Relaxed structures from a DFT study of Nb on Al's site in LaAlO3 (R-3c)

They can include metastable forms and reference structures, such as a clean host or a free molecule. Learned potentials proposed many of the starting structures, and made any amorphous part.

A periodic cell (Al39La40NbO120, atomic moments summing to 1.6 μB), relaxed in r2SCAN:
200
Lattice="-2.6844 -4.6495 13.1107 8.0532 7.7492 8.7405 -13.4219 1.5498 4.3702" pbc="T T T"
Nb 0 0 0
O 1.447 2.405 3.208
La -5.374 0.001 3.282
La 0 -0.016 3.292
O -1.248 2.15 3.272
O -2.837 -0.061 3.38
Al -2.689 1.55 4.37
Al -8.052 1.553 4.367
O -9.51 0.935 5.432
O 1.237 0.933 5.447
O -2.56 3.147 5.395
O 2.788 3.144 5.401
La -2.685 -1.546 5.464
O -6.825 0.691 5.545
O -1.447 0.694 5.531
O -4.143 0.97 5.46
La -5.376 3.109 5.463
La 0 3.098 5.468
Al -5.366 0.004 6.555
Al 0 -0.001 6.556
Al -2.685 4.649 6.555
Al 2.683 4.648 6.554
O -3.899 -0.675 7.545
O -9.257 -0.695 7.567
La -2.682 1.549 7.638
La -8.054 1.552 7.645
O -3.928 3.703 7.639
O -6.613 3.946 7.574
O 4.124 3.948 7.58
O -1.242 3.954 7.584
O -6.588 -0.949 7.669
O -1.234 -0.935 7.663
O -10.834 1.495 7.717
O -5.486 1.503 7.72
O -0.108 1.509 7.702
O -9.299 3.715 7.654
O 1.441 3.715 7.654
O 2.583 6.158 7.702
La 5.359 6.179 7.658
Al -8.053 -1.55 8.74
Al -2.693 -1.538 8.73
Al -10.739 3.098 8.739
Al -5.37 3.103 8.732
Al 0.003 3.098 8.737
O -5.251 4.697 9.736
O -4.178 -2.114 9.764
O -13.315 0.04 9.773
La -10.741 0.006 9.839
La -5.385 0.023 9.825
La -0.005 0.015 9.827
O -7.948 0.05 9.768
O -2.585 0.054 9.769
O -6.81 2.497 9.834
O -1.433 2.481 9.821
La -2.677 4.639 9.82
La 2.681 4.645 9.833
La -8.064 4.65 9.833
O 0.115 4.685 9.772
O 1.219 7.138 9.802
O -1.464 -2.4 9.91
O 1.244 2.242 9.895
O -9.499 2.255 9.909
O -4.122 2.268 9.9
O -1.452 6.882 9.909
O 3.867 6.869 9.934
O 6.476 7.163 9.883
Al -5.403 -3.057 10.898
Al 2.684 1.549 10.926
Al -8.061 1.554 10.928
Al -2.68 1.565 10.917
Al -5.366 6.144 10.904
Al 0.012 6.192 10.916
Al 5.33 6.185 10.951
O -3.956 -3.631 11.859
O -1.243 0.842 11.939
O -11.974 0.859 11.943
O -3.903 5.433 11.926
O 1.457 5.506 11.941
La -8.066 -1.546 12.016
La -2.69 -1.465 11.994
O -9.302 0.601 12.023
O -3.944 0.648 12.022
O 1.439 0.611 12.016
O -6.625 0.871 11.953
La -10.736 3.095 12.02
La -5.359 3.079 12.017
La 0.008 3.093 12.017
O -6.622 5.186 11.989
O 4.139 5.23 12.038
O -1.225 5.265 12.029
La -2.637 7.669 12.017
O -10.855 -1.6 12.088
O -0.115 -1.592 12.092
O -5.514 -1.545 12.066
O -8.193 3.038 12.099
O -2.758 3.04 12.084
O 2.567 3.051 12.083
O -5.472 7.515 12.107
O -0.099 7.704 12.072
Al -10.741 0.003 13.111
Al -5.391 0.027 13.113
Al 0.003 0.012 13.113
Al -8.056 4.637 13.108
Al -2.663 4.622 13.109
Al 2.688 4.646 13.11
O -7.954 -3.054 14.148
O -2.581 -2.867 14.114
O -10.62 1.597 14.139
O -5.295 1.609 14.138
O 0.139 1.611 14.122
O -7.938 6.241 14.13
O 2.801 6.249 14.133
La -5.415 -3.019 14.205
O -12.192 -0.581 14.184
O -6.828 -0.616 14.193
O -1.432 -0.538 14.232
La -8.061 1.557 14.203
La -2.694 1.57 14.206
La 2.683 1.553 14.202
O -9.492 4.037 14.206
O -4.109 4.001 14.2
O 1.25 4.048 14.198
La -5.363 6.113 14.227
O -2.539 6.194 14.154
La 0.013 6.195 14.205
O -9.51 -0.857 14.281
O -4.15 -0.784 14.295
O -6.811 3.806 14.282
O -1.427 3.778 14.268
O 3.921 3.789 14.278
O -4.098 8.281 14.362
Al -13.383 -1.536 15.27
Al -8.066 -1.543 15.305
Al -2.687 -1.495 15.317
Al -5.373 3.084 15.304
Al 0.008 3.095 15.293
Al -2.65 7.706 15.323
O -14.529 -2.514 16.339
O -11.92 -2.219 16.287
O -6.602 -2.232 16.312
O -9.297 2.407 16.327
O -3.931 2.381 16.322
O 1.446 2.393 16.313
O -6.59 7.049 16.311
O -9.273 -2.488 16.419
La -10.734 0.004 16.389
O -8.168 -0.036 16.449
La -5.376 0.009 16.4
La 0.01 0 16.389
O -6.62 2.167 16.401
O -1.244 2.152 16.387
La -8.048 4.632 16.394
La -2.667 4.625 16.396
La 2.687 4.642 16.383
O 5.261 4.609 16.448
O -2.802 -0.049 16.485
O -5.468 4.595 16.452
O -0.105 4.598 16.454
O -3.875 6.762 16.456
Al -2.684 1.546 17.49
Al -8.056 1.55 17.484
Al 2.686 1.551 17.483
Al -5.36 6.187 17.491
O -10.636 -1.509 18.519
O -7.945 3.139 18.52
O -2.567 3.145 18.502
O 2.78 3.154 18.505
La -13.413 -1.531 18.564
O -12.178 0.7 18.642
O -6.811 0.694 18.638
O -1.44 0.702 18.647
O -9.494 0.934 18.567
O -4.125 0.945 18.582
O 1.245 0.934 18.567
La -5.371 3.1 18.584
La 0.001 3.096 18.576
O -6.819 5.583 18.558
O -1.465 5.598 18.552
O -4.154 5.324 18.676
O 1.203 5.344 18.655
Al -10.736 0.001 19.668
Al -8.054 4.649 19.666
Al -2.687 4.645 19.667
O -6.607 3.955 20.69
O -1.228 3.957 20.676
O -10.841 1.506 20.821
O -5.494 1.501 20.827
La -2.678 1.54 20.759
La -8.053 1.551 20.754
O -9.29 3.716 20.775
O -3.91 3.679 20.762
O 1.457 3.715 20.79
La -5.368 6.194 20.757
Al -5.364 3.099 21.852
Al -0.002 3.096 21.855
O -5.217 4.71 22.842
La -2.68 4.648 22.938
La -8.054 4.665 22.929
O -9.5 2.244 23.014
O -6.806 2.5 22.951

A periodic cell (Al15La16NbO48, charge +1, atomic moments summing to 0.9 μB), relaxed in r2SCAN with forces of up to 0.18 eV/Å left:
80
Lattice="-5.3688 3.0997 8.7405 -5.3688 -3.0997 -8.7405 0 -6.1993 8.7405" pbc="T T T"
La -5.39 -3.112 -5.381
Al -2.698 -1.548 -4.36
O -4.165 -2.274 -3.381
O -5.435 -4.644 -3.268
O -6.842 -2.376 -3.158
Al -5.382 -3.095 -2.181
O -3.92 -3.829 -1.211
La -5.386 -6.109 -1.118
La -7.989 -1.585 -1.108
O -5.337 -1.551 -1.086
La -2.772 -1.575 -1.112
O -6.596 -3.906 -0.964
Al -2.698 -4.647 0.01
Al -5.383 0.002 0.01
Nb -0.013 0.004 0.009
O -4.169 -5.37 0.978
O -6.89 -0.71 0.952
O -1.656 -0.717 0.962
O -5.439 -7.681 1.111
O -8.108 -3.113 1.114
La -5.38 -3.102 1.115
O -2.758 -3.103 1.1
O -6.857 -5.475 1.22
O -4.242 -0.849 1.262
O -9.541 -0.921 1.352
Al -5.384 -6.165 2.211
Al -8.042 -1.572 2.226
Al -2.737 -1.562 2.211
O -1.192 -2.249 3.128
O -3.913 -6.929 3.157
O -6.564 -2.264 3.152
La -8.054 -4.646 3.287
O -5.34 -4.647 3.295
La -2.712 -4.646 3.282
O -8.006 -0.002 3.298
La -5.387 -0.005 3.3
O -2.668 -0.002 3.298
O -6.596 -7.034 3.398
O -3.894 -2.397 3.43
O -9.232 -2.415 3.469
Al -5.382 -3.098 4.379
Al -0.014 -3.096 4.38
Al -2.699 1.553 4.38
O -6.868 -3.798 5.332
O -1.532 -3.783 5.289
O -4.17 0.837 5.359
O -8.096 -6.19 5.46
La -5.379 -6.194 5.461
O -2.757 -6.192 5.46
O -5.424 -1.55 5.465
La -2.708 -1.55 5.473
La -8.055 -1.548 5.474
O -9.572 -3.946 5.63
O -4.199 -3.932 5.606
O -6.851 0.734 5.603
Al -8.027 -4.632 6.549
Al -2.722 -4.624 6.536
Al -5.381 -0.031 6.547
O -1.221 -5.275 7.409
O -6.521 -5.345 7.497
O -3.908 -0.721 7.539
La -5.381 -3.096 7.647
O -2.656 -3.082 7.646
O -5.328 1.484 7.649
O -8.005 -3.09 7.658
O -9.107 -5.476 7.798
O -3.874 -5.486 7.809
O -6.595 -0.827 7.78
Al -2.698 -1.548 8.75
O -4.168 -2.289 9.724
O -5.426 -4.645 9.848
La -7.995 -4.619 9.872
La -2.775 -4.609 9.861
La -5.38 -0.087 9.878
O -6.845 -2.366 9.971
Al -5.385 -3.099 10.94
O -3.924 -3.819 11.915
O -5.329 -1.552 12.03
O -6.599 -3.921 12.142
La -5.372 -3.086 14.145

A periodic cell (Al15La16NbO48, charge +2), relaxed in HSE06:
80
Lattice="-5.3688 3.0997 8.7405 -5.3688 -3.0997 -8.7405 0 -6.1993 8.7405" pbc="T T T"
La -5.369 -3.098 -5.354
Al -2.685 -1.55 -4.369
O -5.207 -4.64 -3.281
O -6.781 -2.453 -3.275
O -4.103 -2.185 -3.264
Al -5.369 -3.1 -2.186
La -5.356 -6.083 -1.128
O -6.652 -3.99 -1.109
O -3.97 -3.772 -1.098
La -7.96 -1.621 -1.125
O -5.497 -1.562 -1.087
La -2.797 -1.595 -1.125
Al -2.685 -4.65 0.001
Al -5.37 0 0.001
Nb 0 0 0.001
O -5.127 -7.712 1.104
O -6.772 -5.586 1.064
O -4.093 -5.247 1.126
O -7.868 -3.112 1.104
La -5.369 -3.099 1.125
O -2.499 -3.06 1.052
O -9.485 -0.987 1.115
O -4.13 -0.911 1.116
O -6.82 -0.627 1.075
O -1.479 -0.571 1.132
Al -5.363 -6.168 2.207
Al -8.03 -1.571 2.208
Al -2.715 -1.559 2.208
O -6.633 -7.151 3.24
O -3.949 -6.816 3.304
O -5.567 -4.652 3.293
La -8.043 -4.638 3.29
La -2.7 -4.647 3.291
O -9.299 -2.489 3.292
O -3.942 -2.505 3.271
O -6.614 -2.169 3.283
O -1.244 -2.172 3.254
O -8.245 0.002 3.262
La -5.365 -0.016 3.29
O -2.878 -0.021 3.317
Al -5.37 -3.1 4.371
Al -0.001 -3.1 4.371
Al -2.685 1.55 4.371
O -7.861 -6.179 5.426
O -5.172 -1.548 5.45
O -6.79 0.616 5.439
La -5.374 -6.185 5.453
O -2.494 -6.201 5.48
O -9.495 -4.027 5.488
O -4.125 -4.031 5.459
O -6.797 -3.695 5.472
O -1.44 -3.711 5.45
La -8.039 -1.552 5.451
La -2.696 -1.561 5.452
O -4.107 0.951 5.503
Al -8.024 -4.641 6.534
Al -2.709 -4.629 6.535
Al -5.376 -0.031 6.535
O -9.26 -5.629 7.609
O -6.609 -5.288 7.626
O -1.255 -5.214 7.627
La -5.37 -3.1 7.618
O -2.871 -3.088 7.638
O -6.646 -0.953 7.616
O -5.612 1.512 7.639
O -3.92 -5.573 7.667
O -8.24 -3.14 7.69
O -3.967 -0.613 7.678
Al -2.685 -1.55 8.741
O -5.242 -4.638 9.829
O -6.769 -2.429 9.84
La -7.944 -4.605 9.867
La -2.779 -4.578 9.867
O -4.087 -2.21 9.851
La -5.383 -0.118 9.87
Al -5.37 -3.1 10.928
O -6.637 -4.014 12.006
O -3.958 -3.746 12.017
O -5.532 -1.56 12.024
La -5.37 -3.102 14.096

A periodic cell (Al15La16NbO48, charge +1, net moment 1 μB), relaxed in HSE06:
80
Lattice="-5.3688 3.0997 8.7405 -5.3688 -3.0997 -8.7405 0 -6.1993 8.7405" pbc="T T T"
La -5.375 -3.095 -5.433
O -5.204 -4.634 -3.3
O -6.774 -2.448 -3.288
O -4.096 -2.182 -3.271
Al -5.365 -3.099 -2.204
La -5.352 -6.095 -1.107
O -6.649 -3.997 -1.124
O -3.967 -3.77 -1.106
La -7.967 -1.617 -1.109
O -5.501 -1.563 -1.093
La -2.78 -1.589 -1.106
Al -8.051 -4.649 -0.001
Nb -10.736 0 -0.001
Al -5.367 0.001 -0.001
O -2.488 -3.057 1.035
O -5.083 -7.638 1.087
O -6.771 -5.585 1.05
O -4.084 -5.204 1.146
O -7.835 -3.129 1.112
La -5.366 -3.097 1.118
O -9.445 -1.047 1.094
O -4.161 -0.924 1.13
O -6.819 -0.618 1.066
O -1.552 -0.561 1.129
Al -5.357 -6.162 2.199
Al -8.027 -1.575 2.198
Al -2.719 -1.557 2.2
O -6.635 -7.159 3.223
O -1.237 -2.174 3.24
O -8.257 0.007 3.249
O -3.947 -6.795 3.319
La -8.054 -4.65 3.288
O -5.59 -4.651 3.294
La -2.68 -4.652 3.292
O -9.285 -2.502 3.296
O -3.932 -2.526 3.265
O -6.604 -2.15 3.283
La -5.367 0.003 3.289
O -2.896 -0.031 3.335
Al -8.051 -7.748 4.37
Al -10.736 -3.099 4.37
Al -5.367 -3.099 4.369
O -7.839 -6.167 5.405
O -1.449 -3.696 5.444
La -8.054 -1.546 5.448
O -5.144 -1.546 5.445
O -6.787 0.597 5.42
La -5.367 -6.201 5.45
O -2.477 -6.205 5.491
O -9.497 -4.024 5.499
O -4.131 -4.048 5.456
O -6.802 -3.673 5.474
La -2.68 -1.547 5.451
O -4.099 0.961 5.517
Al -8.016 -4.641 6.539
Al -2.707 -4.623 6.541
Al -5.378 -0.036 6.54
O -9.182 -5.636 7.61
O -6.573 -5.274 7.609
O -1.289 -5.151 7.645
La -5.369 -3.1 7.62
O -2.9 -3.069 7.627
O -6.65 -0.994 7.594
O -3.916 -5.58 7.673
O -8.246 -3.141 7.705
O -3.963 -0.613 7.689
O -5.651 1.44 7.651
Al -8.052 -1.549 8.74
La -7.954 -4.609 9.845
O -5.233 -4.635 9.831
La -2.767 -4.582 9.849
O -6.767 -2.428 9.845
La -5.381 -0.101 9.846
O -4.085 -2.201 9.863
Al -5.369 -3.099 10.943
O -6.638 -4.016 12.009
O -3.96 -3.75 12.027
O -5.53 -1.564 12.039
Al -8.051 -4.649 13.11
La -5.36 -3.103 14.172

A periodic cell (Al15La16NbO48, net moment 2 μB), relaxed in HSE06:
80
Lattice="-5.3688 3.0997 8.7405 -5.3688 -3.0997 -8.7405 0 -6.1993 8.7405" pbc="T T T"
La -5.385 -3.088 -5.471
Al -2.685 -1.55 -4.369
O -5.204 -4.638 -3.286
O -6.769 -2.451 -3.292
O -4.087 -2.184 -3.263
Al -5.357 -3.093 -2.198
La -5.367 -6.112 -1.091
O -6.648 -3.99 -1.118
O -3.958 -3.746 -1.093
La -7.994 -1.612 -1.095
O -5.517 -1.553 -1.098
La -2.72 -1.564 -1.086
Al -2.685 -4.65 0.001
Al -5.37 0 0.001
Nb -0.001 -0.001 0.001
O -6.784 -5.589 1.045
O -2.474 -3.061 1.042
O -5.074 -7.6 1.145
O -7.812 -3.156 1.138
La -5.366 -3.094 1.111
O -9.438 -1.146 1.101
O -4.166 -0.938 1.129
O -6.823 -0.623 1.063
O -4.086 -5.185 1.157
O -1.559 -0.554 1.18
Al -5.363 -6.15 2.209
Al -8.032 -1.583 2.202
Al -2.718 -1.557 2.208
O -6.65 -7.149 3.231
O -1.231 -2.166 3.25
O -8.283 0.02 3.229
La -8.067 -4.66 3.289
La -2.666 -4.652 3.292
O -5.614 -4.637 3.285
O -9.272 -2.512 3.323
O -3.928 -2.532 3.267
O -6.6 -2.124 3.296
La -5.373 0.019 3.281
O -2.91 -0.034 3.346
O -3.954 -6.758 3.361
Al -5.37 -3.1 4.371
Al -0.001 -3.1 4.371
Al -2.685 1.55 4.371
O -7.829 -6.166 5.396
O -4.139 -4.076 5.447
O -1.466 -3.689 5.419
O -6.786 0.558 5.381
La -5.366 -6.217 5.461
O -2.456 -6.22 5.514
O -9.509 -4.034 5.493
O -6.811 -3.667 5.476
O -5.125 -1.562 5.457
La -8.074 -1.547 5.451
La -2.671 -1.541 5.454
O -4.089 0.949 5.512
Al -8.022 -4.643 6.534
Al -2.707 -4.616 6.54
Al -5.376 -0.05 6.533
O -9.181 -5.646 7.562
O -6.573 -5.262 7.613
O -1.302 -5.054 7.641
La -5.373 -3.106 7.632
O -2.927 -3.044 7.604
O -6.653 -1.015 7.585
O -5.666 1.4 7.597
O -3.916 -5.577 7.679
O -8.265 -3.139 7.7
O -3.955 -0.61 7.698
Al -2.685 -1.55 8.741
La -8.019 -4.637 9.829
O -5.223 -4.647 9.84
La -2.746 -4.587 9.838
O -6.781 -2.453 9.836
La -5.373 -0.086 9.833
O -4.091 -2.209 9.86
Al -5.382 -3.107 10.94
O -6.653 -4.016 12.005
O -3.97 -3.748 12.034
O -5.535 -1.562 12.028
La -5.354 -3.112 14.213

A periodic cell (Al15La16NbO48, charge -1, net moment 3 μB), relaxed in HSE06:
80
Lattice="-5.3688 3.0997 8.7405 -5.3688 -3.0997 -8.7405 0 -6.1993 8.7405" pbc="T T T"
La -5.378 -3.09 -5.512
Al -2.685 -1.55 -4.369
O -5.212 -4.648 -3.273
O -6.768 -2.45 -3.289
O -4.084 -2.197 -3.256
Al -5.367 -3.099 -2.19
La -5.37 -6.166 -1.082
O -6.649 -4.002 -1.112
O -3.964 -3.746 -1.082
La -8.03 -1.572 -1.074
O -5.526 -1.553 -1.097
La -2.715 -1.556 -1.073
Al -2.685 -4.65 0.001
Al -5.37 0 0.001
Nb -0.001 0 0.001
O -6.774 -5.616 1.028
O -2.473 -3.067 1.045
La -5.367 -3.102 1.1
O -4.194 -0.951 1.143
O -6.823 -0.615 1.061
O -5.025 -7.615 1.21
O -4.08 -5.185 1.168
O -7.797 -3.171 1.159
O -9.421 -1.155 1.158
O -1.629 -0.543 1.206
Al -5.358 -6.154 2.22
Al -8.021 -1.584 2.216
Al -2.729 -1.561 2.218
O -6.653 -7.16 3.227
O -1.22 -2.162 3.246
O -8.279 0.032 3.23
La -8.081 -4.674 3.283
La -2.652 -4.659 3.287
O -5.634 -4.634 3.277
O -3.92 -2.551 3.271
O -6.585 -2.106 3.299
La -5.375 0.035 3.277
O -3.957 -6.737 3.393
O -9.249 -2.516 3.356
O -2.933 -0.045 3.373
Al -5.37 -3.1 4.371
Al -0.001 -3.1 4.371
Al -2.685 1.55 4.371
O -6.782 0.537 5.349
O -7.806 -6.155 5.369
O -4.154 -4.094 5.444
O -1.49 -3.685 5.386
La -5.364 -6.234 5.465
O -2.46 -6.232 5.512
O -9.519 -4.038 5.496
O -6.819 -3.649 5.471
O -5.105 -1.565 5.465
La -8.087 -1.541 5.456
La -2.658 -1.527 5.46
O -4.086 0.96 5.515
Al -8.01 -4.639 6.525
Al -2.719 -4.615 6.526
Al -5.381 -0.046 6.523
O -9.111 -5.657 7.536
O -5.714 1.415 7.533
O -6.545 -5.249 7.599
O -1.318 -5.045 7.584
La -5.373 -3.096 7.642
O -2.943 -3.029 7.583
O -6.66 -1.015 7.575
O -3.917 -5.584 7.682
O -8.266 -3.133 7.697
O -3.965 -0.584 7.714
Al -2.685 -1.55 8.741
La -8.026 -4.643 9.815
O -5.214 -4.647 9.839
La -2.709 -4.629 9.816
O -6.776 -2.454 9.825
La -5.37 -0.034 9.824
O -4.09 -2.198 9.854
Al -5.372 -3.101 10.932
O -6.656 -4.003 11.998
O -3.971 -3.75 12.031
O -5.527 -1.552 12.015
La -5.36 -3.11 14.255

A periodic cell (Al15La16NbO48, charge -2), relaxed in HSE06:
80
Lattice="-5.3688 3.0997 8.7405 -5.3688 -3.0997 -8.7405 0 -6.1993 8.7405" pbc="T T T"
La -5.39 -3.115 -5.733
O -5.194 -4.599 -3.394
O -6.704 -2.367 -3.324
O -3.999 -2.174 -3.164
Al -5.351 -3.122 -2.241
O -6.711 -4.034 -1.234
O -4.026 -3.861 -1.094
La -7.97 -1.613 -1.101
La -2.754 -1.499 -1.067
La -5.397 -6.224 -1.049
O -5.504 -1.63 -1.037
O -2.493 -2.999 0.936
O -5.114 -7.504 1.009
O -6.719 -5.473 1.03
O -7.796 -3.096 1.04
O -9.139 -0.905 0.981
La -5.347 -3.098 1.072
O -4.123 -0.854 1.084
O -6.646 -0.623 1.21
O -1.658 -0.49 1.169
O -4.018 -5.156 1.25
Al -5.364 -6.145 2.199
Al -7.982 -1.579 2.188
Al -2.747 -1.552 2.181
O -6.725 -7.155 3.124
O -4.01 -2.55 3.143
O -9.366 -2.504 3.164
O -4.026 -6.877 3.337
La -8.091 -4.676 3.274
La -2.643 -4.673 3.282
O -1.331 -2.261 3.252
O -6.682 -2.243 3.328
O -8.232 -0.047 3.323
La -5.381 0.042 3.288
O -5.617 -4.704 3.363
O -2.931 -0.085 3.408
Al -5.368 -3.1 4.361
O -7.808 -6.115 5.313
La -5.356 -6.242 5.433
O -2.504 -6.153 5.399
O -4.055 -3.958 5.394
La -8.093 -1.526 5.438
O -5.12 -1.496 5.358
La -2.646 -1.523 5.446
O -6.71 0.677 5.384
O -9.406 -3.939 5.468
O -6.727 -3.65 5.578
O -1.371 -3.695 5.556
O -4.013 0.957 5.598
Al -7.991 -4.647 6.54
Al -2.753 -4.621 6.533
Al -5.372 -0.055 6.522
O -9.086 -5.705 7.549
O -4.09 -5.578 7.513
O -6.718 -1.045 7.47
O -6.615 -5.346 7.637
La -5.388 -3.101 7.648
O -1.592 -5.293 7.738
O -2.939 -3.104 7.681
O -4.016 -0.726 7.69
O -5.624 1.303 7.712
O -8.244 -3.201 7.785
Al -5.369 -6.2 8.731
Al -8.053 -1.55 8.731
Al -2.684 -1.55 8.731
Nb -5.368 3.096 8.733
La -7.983 -4.703 9.789
O -5.233 -4.57 9.758
La -2.768 -4.584 9.822
O -6.711 -2.339 9.815
La -5.338 0.025 9.769
O -4.025 -2.166 9.956
Al -5.385 -3.077 10.962
O -6.738 -4.026 11.885
O -4.034 -3.832 12.047
O -5.543 -1.601 12.115
Al -2.684 -4.65 13.101
Al -8.053 -4.65 13.101
Al -5.369 0 13.1
La -5.348 -3.088 14.45

A periodic cell (Al15La16NbO48, charge -4), relaxed in HSE06 with forces of up to 0.13 eV/Å left:
80
Lattice="-5.3688 3.0997 8.7405 -5.3688 -3.0997 -8.7405 0 -6.1993 8.7405" pbc="T T T"
La -5.428 -3.124 -5.477
Al -2.691 -1.553 -4.374
O -5.34 -4.603 -3.347
O -4.076 -2.253 -3.308
O -6.731 -2.294 -3.199
Al -5.323 -3.088 -2.174
O -3.981 -3.944 -1.174
La -5.403 -6.224 -1.146
O -6.65 -3.945 -1.088
La -8.08 -1.631 -1.106
O -5.38 -1.607 -1.01
La -2.32 -1.288 -0.928
Al -2.687 -4.653 -0.003
Al -5.368 -0.004 -0.009
O -5.668 -7.358 0.932
O -8.104 -3.058 0.958
La -5.342 -3.073 1.017
O -2.606 -2.99 0.965
O -6.818 -0.69 1.044
O -4.089 -5.21 1.165
O -4.15 -0.78 1.242
O -6.792 -5.192 1.307
O -9.501 -1.01 1.411
O -1.493 -0.544 1.44
Al -5.418 -6.128 2.221
Al -8.019 -1.626 2.225
Al -2.719 -1.576 2.258
O -4.022 -7.084 3.13
O -6.572 -2.426 3.072
La -2.648 -4.704 3.219
O -1.234 -2.361 3.18
La -5.418 0.058 3.237
O -6.704 -7.115 3.255
La -8.064 -4.663 3.28
O -3.92 -2.564 3.277
O -9.228 -2.532 3.393
O -7.977 -0.127 3.431
O -5.364 -4.793 3.515
O -2.822 -0.137 3.502
Al -5.372 -3.106 4.372
Al -2.683 1.534 4.371
O -7.926 -6.089 5.238
O -5.377 -1.415 5.227
O -2.802 -6.075 5.271
O -1.541 -3.668 5.321
O -6.837 -3.642 5.449
La -5.328 -6.279 5.489
La -8.094 -1.499 5.511
La -2.685 -1.549 5.469
O -4.03 0.887 5.498
O -9.515 -3.896 5.554
O -6.737 0.873 5.586
O -4.172 -3.773 5.672
Al -8.014 -4.652 6.491
Al -2.708 -4.589 6.494
Al -5.345 -0.072 6.517
O -1.175 -5.238 7.198
O -9.192 -5.725 7.347
O -6.55 -5.419 7.467
O -3.954 -0.981 7.465
O -6.652 -1.002 7.57
O -3.892 -5.522 7.683
La -5.398 -3.144 7.718
O -8.134 -3.227 7.764
O -2.612 -3.164 7.781
O -5.157 1.218 7.768
Nb -0.019 -6.17 8.749
Al -2.682 -1.562 8.746
La -8.451 -4.889 9.703
O -5.353 -4.607 9.741
O -4.093 -2.266 9.827
La -2.66 -4.602 9.856
O -6.758 -2.272 9.904
La -5.329 0.018 9.876
Al -5.419 -3.13 10.906
O -6.678 -3.965 12.031
O -4.027 -3.945 11.951
O -5.386 -1.631 12.09
Al -5.376 -0.014 13.109
La -5.279 -3.125 14.182

A periodic cell (Al15La16NbO48, charge -2, net moment 2 μB), relaxed in HSE06:
80
Lattice="-5.3688 3.0997 8.7405 -5.3688 -3.0997 -8.7405 0 -6.1993 8.7405" pbc="T T T"
La -5.373 -3.106 -5.459
Al -2.685 -1.55 -4.369
O -5.206 -4.572 -3.375
O -6.697 -2.347 -3.306
O -4.016 -2.167 -3.15
Al -5.366 -3.1 -2.184
O -6.713 -4.032 -1.215
La -5.387 -6.207 -1.086
O -4.032 -3.849 -1.068
La -8.049 -1.553 -1.073
La -2.695 -1.529 -1.097
O -5.53 -1.624 -1
Al -2.685 -4.65 0.001
Al -5.37 0 0.001
Nb -0.001 0 0.001
O -5.072 -7.474 1.009
O -7.83 -3.082 1.036
O -2.466 -2.993 0.951
O -6.713 -5.46 1.054
La -5.362 -3.092 1.074
O -9.237 -0.926 1.107
O -4.028 -0.799 1.063
O -6.654 -0.631 1.239
O -4.003 -5.14 1.277
O -1.457 -0.544 1.417
Al -5.36 -6.15 2.207
Al -8.003 -1.584 2.221
Al -2.721 -1.558 2.222
O -6.721 -7.191 3.114
O -4.047 -2.532 3.122
O -9.393 -2.504 3.179
O -4.033 -6.918 3.338
La -8.07 -4.655 3.263
La -2.663 -4.647 3.284
O -6.71 -2.291 3.341
O -1.362 -2.317 3.322
La -5.377 0.015 3.287
O -5.593 -4.726 3.399
O -8.221 -0.065 3.378
O -2.94 -0.104 3.468
Al -5.37 -3.1 4.371
Al -0.001 -3.1 4.371
Al -2.685 1.55 4.371
O -7.799 -6.096 5.275
O -5.146 -1.474 5.343
O -2.517 -6.135 5.364
O -9.377 -3.882 5.421
O -4.03 -3.909 5.401
O -6.706 0.718 5.404
La -5.362 -6.215 5.456
La -8.076 -1.553 5.459
La -2.669 -1.544 5.479
O -6.692 -3.668 5.62
O -1.346 -3.696 5.564
O -4.018 0.991 5.629
Al -8.018 -4.641 6.52
Al -2.736 -4.616 6.521
Al -5.379 -0.05 6.535
O -9.282 -5.656 7.325
O -4.086 -5.568 7.503
O -6.736 -1.059 7.465
O -1.503 -5.274 7.635
O -6.711 -5.401 7.68
La -5.378 -3.108 7.67
O -2.91 -3.118 7.706
O -4.026 -0.74 7.688
O -5.668 1.274 7.733
O -8.273 -3.206 7.791
Al -2.685 -1.55 8.741
O -5.209 -4.576 9.742
La -8.045 -4.67 9.839
La -2.69 -4.647 9.815
O -6.708 -2.351 9.811
La -5.353 0.006 9.828
O -4.026 -2.168 9.958
Al -5.373 -3.1 10.927
O -6.724 -4.033 11.892
O -4.042 -3.853 12.049
O -5.533 -1.627 12.117
La -5.366 -3.094 14.201
